Computed values

At the WC level, ZnMgSSe (P3m1) ((0001) biaxial strain, ε = -0.5%) shows a computed bandgap energy of 1.70 eV. At the GGA-PBEsol level, LaGaO₃ (lanthanum gallate) (R3̄c) (in the LaAlO₃ lattice) shows a computed bandgap energy of 4.44 eV. When unstrained LaGaO3 (Pnma) is measured, the band gap is 4.4 eV. According to LDA, Cu2O (Pn-3m) (at 4 GPa) has a computed bandgap energy of 0.59 eV. In experiments on Cu2O (Pn-3m) at ambient pressure, the band gap is 2.2 eV (direct). According to HSEsol, bromellite (beryllium oxide) has a computed bandgap energy of 9.42 eV. As measured, it has a band gap of 10.6 eV. At the GW (G0W0@PBE) level, antifluorite lithium sulfide shows a computed bandgap energy of 5.10 eV. According to PBE+D3(BJ), w-BN (P63mc) (at 16 GPa) has a computed bandgap energy of 5.14 eV. When BN (h-BN, P63/mmc) at ambient pressure is measured, the band gap is 5.9 eV (approximate). According to PBE0, NaCl-type barium telluride has a computed bandgap energy of 2.67 eV. According to mBJ, AlBNAs (R3m) has a computed bandgap energy of 1.15 eV. According to LDA (VWN), TiNbCN (R3m) has a computed bandgap energy of 0.00 eV. According to GW (G0W0@PBE), Ga₃P₂As (I4̄m2) has a computed bandgap energy of 1.97 eV. At the revPBE level, Cu (Fm-3m) (at 3 GPa) shows a computed bandgap energy of 0.00 eV. Experimentally, Cu (Fm-3m) at ambient pressure has a band gap of 0 eV (a metal, no gap). According to optB88-vdW, NiAs-type ScTe (P63/mmc) has a computed bandgap energy of 0.00 eV. At the TPSS level, cooperite (platinum(II) sulfide) (under an applied pressure of 8 GPa) shows a computed bandgap energy of 0.68 eV. In the lab, PtS (P42/mmc) at ambient pressure shows a band gap of 0.64 eV (thermal gap). At the GGA-PBEsol level, cubic barium fluoride (Fm3̄m) (remark: doubtful) shows a computed bandgap energy of 6.83 eV. In experiments on it, the band gap is 10.59 eV. At the GW (G0W0@PBE) level, GaAs (gallium arsenide) (under uniaxial strain of -1.2% in the [110] direction) shows a computed bandgap energy of 1.32 eV. In the lab, unstrained GaAs (sphalerite, F-43m) shows a band gap of 1.42 eV (298 K). At the GW (G0W0@PBE) level, alpha-aluminum hydride ((0001) biaxial strain, ε = +0.75%) shows a computed bandgap energy of 4.49 eV. When unstrained AlH3 (R-3c) is measured, the optical gap is 3.72 eV (powder, UV-vis diffuse reflectance absorption edge). At the GW (G0W0@PBE) level, half-Heusler NiScSb shows a computed bandgap energy of 0.66 eV. Measurements on NiScSb (F-43m) find a band gap of 0.38 eV (Arrhenius fit of resistivity). According to GGA-PBE, B2 CdSr (strained +2.25% in shear between [001] and [110]) has a computed bandgap energy of 0.00 eV. According to HSE06+D3(BJ), Sr₄TeS₃ (Pm3̄m) has a computed bandgap energy of 3.01 eV. At the LDA level, AlB3N4 (P-4m2) shows a computed bandgap energy of 3.20 eV. According to GGA-PBE, rocksalt silver bromide (under an applied pressure of 4 GPa) has a computed bandgap energy of 0.65 eV. In the lab, AgBr (Fm-3m) at ambient pressure shows a band gap of 2.81 eV (approximate). According to GW (G0W0@PBEsol), antifluorite potassium sulfide has a computed bandgap energy of 4.05 eV. At the HSEsol level, zinc-blende ZnSe (F-43m) (+2% biaxial strain in the (111) plane) shows a computed bandgap energy of 2.12 eV. When unstrained ZnSe (F-43m) is measured, the band gap is 2.8 eV (bulk). At the GGA-PBE level, GaAl2P3 (I-4m2) shows a computed bandgap energy of 1.65 eV. At the PBE+SOC level, W₃Ta (P4/mmm) shows a computed bandgap energy of 0.00 eV. At the GW (G0W0@PBE) level, hexagonal La2O3 (P-3m1) shows a computed bandgap energy of 5.66 eV. Measurements on it find a band gap of 5.4 eV (single crystal, optical absorption edge). According to HSE06@PBE, cubic mercuric fluoride has a computed bandgap energy of 2.97 eV. At the WC level, fluorite-type Ga₂Au (under uniaxial strain of -2.4% in the [001] direction) shows a computed bandgap energy of 0.00 eV. In the lab, unstrained Ga2Au (CaF2 type, Fm-3m) shows a band gap of 0 eV (a metal, no gap). According to B3LYP, hexagonal diamond silicon ((101̄0) biaxial strain, ε = -1.5%) has a computed bandgap energy of 1.40 eV. As measured, unstrained Si (4-layer polytype, P63/mmc) has a band gap of 1.2 eV (optical transmission). According to HSE06@PBE, Tl3TaSe4 (I-43m) (on the lattice of Tl3TaS4) has a computed bandgap energy of 2.59 eV. At the PBEsol0 level, rock-salt BaS (Fm-3m) (at 6 GPa) shows a computed bandgap energy of 3.48 eV. In the lab, BaS (Fm-3m) at ambient pressure shows a band gap of 3.78 eV. According to GW (G0W0@PBE), sphalerite (zinc sulfide) ((001) biaxial strain, ε = +2%) has a computed bandgap energy of 3.21 eV. Experiment gives unstrained ZnS (sphalerite, F-43m) a band gap of 3.7 eV (0 K).